First-principles data

Calculations on tetragonal Nb4TiN5 (I4/mmm) with LDA (remark: doubtful: it includes the strain energy of another functional's geometry) yield an E_form of -1.57 eV/atom.
Calculations on trigonal Pt4S2SeTe5 (P3m1) with SevenNet-0 (machine-learned potential) (remark: doubtful: it includes the strain energy of another functional's geometry) yield an E_form of -0.26 eV/atom.
Calculations on hexagonal WReTe4 (P-6m2) with PET-OMat-S (machine-learned potential) (remark: doubtful: it includes the strain energy of another functional's geometry) yield an E_form of 0.06 eV/atom.
With r2SCAN, we obtain for orthorhombic CoNi2B3 (Amm2) an E_form of -0.26 eV/atom.
With RPBE, we obtain for Ag9In2Sn (P-3m1) (remark: doubtful: it includes the strain energy of another functional's geometry) an E_form of 0.01 eV/atom.
Calculations on orthorhombic SmV2Fe10 (Immm) with PBE yield an E_form of -0.05 eV/atom.
Calculations on tetragonal Mn3PdN (P-4m2) with MACE-MPA-0 (machine-learned potential) (remark: doubtful) yield an E_form of -0.29 eV/atom.
Calculations on tetragonal NaYPb2O6 (P4/mmm) with SevenNet-l3i5 (machine-learned potential) yield an E_form of -1.44 eV/atom.
Calculations on rhombohedral ordered Cs0.5Rb0.5Cl (R-3m) with PET-MAD-S 1.6 (machine-learned potential) yield an E_form of -2.25 eV/atom.
Calculations on alpha-cesium lead iodide (Pm-3m) with PBE (remark: doubtful: it includes the strain energy of another functional's geometry) yield an E_form of -1.14 eV/atom. As measured, CsPbI3 (Pnma) has a formation enthalpy of -538.9 kJ/mol (solution calorimetry in DMSO).
Calculations on tetragonal HfNbO4 (P4/mmm) with SCAN (remark: doubtful: it includes the strain energy of another functional's geometry) yield an E_form of -3.20 eV/atom.
With PBE, we obtain for Pb2ZrTiO6 (Pmm2) (started as Pmm2) an E_form of -2.41 eV/atom.
With vdW-DF-cx, we obtain for monoclinic NbMoTe3 (P2_1/m) (remark: doubtful: it includes the strain energy of another functional's geometry) an E_form of -0.27 eV/atom.
Calculations on cubic CoNiSi (F-43m) with PET-OMat-S (machine-learned potential) yield an E_form of -0.05 eV/atom.
Calculations on cubic lead titanate (started as Pm-3m) with LDA yield an E_form of -2.57 eV/atom. Experiment gives PbTiO3 (tetragonal, P4mm) a formation enthalpy of -1145.2 kJ/mol (298 K).
Calculations on monoclinic Sn7ZnO8 (Cm) with PBE (remark: doubtful: it includes the strain energy of another functional's geometry) yield an E_form of -1.11 eV/atom.
Calculations on orthorhombic BaLaAl2Ge2 (Pmm2) with PBEsol yield an E_form of -0.61 eV/atom.
With r2SCAN+rVV10, we obtain for pilsenite (Bi4Te3) an E_form of -0.19 eV/atom.
With PET-OMAD-S (machine-learned potential), we obtain for orthorhombic NbRh (Pmma) an E_form of -0.41 eV/atom.
Calculations on BaCd2Sb2 (P-3m1) with PET-OMat-S (machine-learned potential) yield an E_form of -0.53 eV/atom.
Calculations on hexagonal Ti2GaSi (P6_3/mmc) with PBEsol yield an E_form of -0.34 eV/atom.
Calculations on trigonal Ge2SbInS5 (P3m1) with rev-vdW-DF2 yield an E_form of -0.44 eV/atom.
With PBEsol, we obtain for Ta4AlC3 (P63/mmc) an E_form of -0.65 eV/atom.
Calculations on monoclinic As2SeTe2 (C2/m) with LDA yield an E_form of 0.02 eV/atom.
Calculations on orthorhombic cesium lead bromide (Amm2) with PET-OMAD-S (machine-learned potential) yield an E_form of -1.41 eV/atom.
With PBE, we obtain for monoclinic Si2CO6 (C2) an E_form of -2.05 eV/atom.
With PET-OMat-S+D3(BJ) (machine-learned potential), we obtain for stannite Ag2CdSnS4 an E_form of -0.40 eV/atom. In the lab, Ag2CdSnS4 (phase not stated) shows a formation enthalpy of -383.3 kJ/mol (298 K).
With LDA, we obtain for alpha-Ti3C2Al (remark: doubtful: it includes the strain energy of another functional's geometry) an E_form of -0.83 eV/atom.
With PET-MAD-S 1.6 (machine-learned potential), we obtain for orthorhombic CsInSeTe (Pmm2) an E_form of -0.86 eV/atom.
Calculations on a 2D sheet of lithium tetrabromoaluminate with PBE+D3(BJ)+SOC (remark: doubtful: it includes the strain energy of another functional's geometry) yield an E_form of -1.40 eV/atom.
Calculations on PbSrRu2O6 (Imm2) with revPBE yield an E_form of -1.32 eV/atom.
With revPBE, we obtain for D022 Mn3Ga an E_form of -0.14 eV/atom.